DFT results

Ag2GeS3 (Cmc2_1) by r²SCAN → calculated bandgap 0.94 eV [experiment: band gap = 1.98 eV (optical absorption edge)]
ZnSn0.375Ge0.625P2 (I-42d), random alloy by HSE06 → calculated bandgap 1.89 eV
Cd0.625Ti0.375S (P63mc), random alloy by HSE06 (remark: The cell didn't keep the structure that is given, since its atoms moved up to 1.2 Å from their sites, so its values are those of a distorted form) → calculated bandgap 0.85 eV
Sn0.133Zn0.867S (F-43m), disordered solid solution by HSE06 (remark: The cell didn't keep the structure that is given, since its atoms moved up to 1.1 Å from their sites, so its values are those of a distorted form) → calculated bandgap 2.02 eV
CaAlGa3O7 (C2/c), disordered solid solution by HSE06 → calculated bandgap 4.76 eV
CuCd2GaSe4 (I-42m) by r²SCAN+rVV10 → calculated bandgap 0.56 eV
Eu0.5Bi0.5VO4 (I4_1/amd), disordered solid solution by HSE06 → calculated bandgap 2.84 eV [experiment: undoped Bi0.5Eu0.5VO4 (alloy, I41/amd): band gap = 2.64 eV (diffuse reflectance)]
Rh0.125Sn0.875S (Pnma), disordered solid solution by HSE06 (remark: The cell didn't keep the structure that is given, since its atoms moved up to 1.4 Å from their sites, so its values are those of a distorted form) → calculated bandgap 0.82 eV
Y2Ni12P7 (P-6) by r²SCAN → calculated bandgap 0.00 eV
NiFeO(PO4) (Pnma) by r²SCAN+U → calculated bandgap 2.48 eV
FeSi-type rhenium monosilicide by r²SCAN → calculated bandgap 0.00 eV [experiment: band gap = 0 eV (FeSi type, a metal, no gap)]
Sc0.875Mo0.125N (Fm-3m), random alloy by HSE06 → calculated bandgap 0.66 eV
In6.25Ga0.75Te10 (R32), disordered solid solution by HSE06 → calculated bandgap 1.76 eV
FeSiO3 (ferrous metasilicate) (C2/c) by r²SCAN+U → calculated bandgap 2.60 eV
Ti1.5V0.5O3 (C2/c), disordered solid solution by HSE06 (remark: The cell didn't keep the structure that is given, since the atoms of one kind of site moved 0.10 Å together, so its values are those of a distorted form) → calculated bandgap 1.39 eV
Sr2V0.75Sn0.25O4 (I4/mmm), disordered solid solution by HSE06 → calculated bandgap 2.59 eV
ordered AuTe0.5Se0.5 (Cm) by r²SCAN+rVV10 → calculated bandgap 0.00 eV
Ba3V4O13 (C2/c) by r²SCAN → calculated bandgap 3.38 eV
Cu2ZnSiSe0.417S3.583 (Pmn21), random alloy by HSE06 → calculated bandgap 2.56 eV
Ca0.75Y0.25TiO3 (Pnma), disordered solid solution by HSE06 → calculated bandgap 0.64 eV
CoRhAs (Pnma) by r²SCAN → calculated bandgap 0.00 eV
Zr0.875Mn0.125O2 (P21/c), random alloy by HSE06 → calculated bandgap 3.01 eV
GdCr0.5V0.5O3 (Pnma), disordered solid solution by HSE06 → calculated bandgap 2.59 eV
CuGa0.75In0.25Se2 (I-42d), disordered solid solution by HSE06 → calculated bandgap 1.18 eV [experiment: undoped CuIn0.25Ga0.75Se2 (alloy, chalcopyrite, I-42d): band gap = 1.46 eV]
ScNiSn (Pnma) by r²SCAN → calculated bandgap 0.00 eV
Hf0.875V0.125O2 (P21/c), random alloy by HSE06 → calculated bandgap 2.91 eV
Hf6C5N (C2/m) by r²SCAN → calculated bandgap 0.00 eV
K4Er3ScO8 (R-3m) by r²SCAN (remark: 4f levels left out) → calculated bandgap 4.38 eV
LaSc0.625Ti0.375O3 (Pnma), disordered solid solution by HSE06 → calculated bandgap 2.25 eV
Ru2P (diruthenium phosphide) (Pnma) by r²SCAN → calculated bandgap 0.00 eV
Fe0.062Cd0.938Se (P6_3mc), disordered solid solution by HSE06 → calculated bandgap 1.70 eV
La4Ge3S12 (R3c) by r²SCAN → calculated bandgap 2.35 eV